First-principles data

compound  space group  case  functional  remark  result  observed
Mg6NPAs2  Fm-3m  -  GGA-PBEsol  -  elastic constant C44 25.91 GPa; Poisson's ratio (Hill average) 0.276; longitudinal speed of sound in a polycrystal 6.190 km/s; transverse speed of sound in a polycrystal 3.442 km/s; elastic Debye temperature 436.0 K  -
CsMgBeI5  P1  -  PET-MAD-S 1.6 (machine-learned potential)  without LO-TO splitting  highest zone-center phonon 480 cm-1  -
Zr2Rh6B  Fm-3m  -  PET-MAD-S 1.6 (machine-learned potential)  -  bulk modulus 211 GPa  -
InCdGaF6  P312  -  DFT-LDA  -  electron effective mass 0.50 m_e  -
scandium monogermanide (ScGe)  P2_1/m  -  r²SCAN  -  density 5.122 g/cm³; mean distance to the nearest neighbour 2.687 Å; mean distance from Ge to its 2 nearest neighbours 2.612 Å  -
Rh2In3  P-3m1  -  r²SCAN  -  lattice constant a 4.488 Å; lattice constant c 5.493 Å; density 9.536 g/cm³; mean distance to the nearest neighbour 2.723 Å; shortest distance from In to its first shell of neighbours 2.719 Å; longest distance from In to its first shell of neighbours 3.236 Å  -
NaTlZnS2  C2/m  on the lattice of NaTlCdS2  r²SCAN  without LO-TO splitting  highest zone-center phonon 274 cm-1  -
Pt2CuAl3  P-3m1  -  EAM (force field)  -  elastic constant C11 99.08 GPa; elastic constant C12 80.25 GPa; elastic constant C13 61.07 GPa; elastic constant C33 161.9 GPa; elastic constant C44 -11.77 GPa  -
Zr6RuAlC4  P-6m2  -  PET-MAD-S 1.6 (machine-learned potential)  -  bulk modulus 157 GPa  -
VMn2Ga  I4/mmm  -  DFT-LDA  doubtful  density of states within about 0.4 eV of the Fermi level 0.901 states/eV per atom; spin polarisation near the Fermi level -58.83 %; largest spin moment on one atom 1.446 μB  VMn2Ga (Fm-3m): ordered moment = -1.28 μB (for Mn, 295 K, neutron diffraction at room temperature)
AuAgSn4  P2/m  -  HSE  -  density of states within about 0.2 eV of the Fermi level 0.388 states/eV per atom  -
VPd2Au  P4/mmm  +1.5% uniaxial strain along [100]  rev-vdW-DF2  -  volume 15.3 Å³/atom  -
CdMg2O3  P3m1  -  GGA-PBEsol  without LO-TO splitting  highest zone-center phonon 603 cm-1  -
MgSc2Te4  R-3m  -  BEEF-vdW  -  bulk modulus 18 GPa  -
ordered Ba0.75Ca0.25S  P4/mmm  -  GGA-PBEsol  -  electron effective mass 0.44 m_e  -
Sr2As2O2S3  C2/m  -  TASK  doubtful  electron effective mass 0.45 m_e  -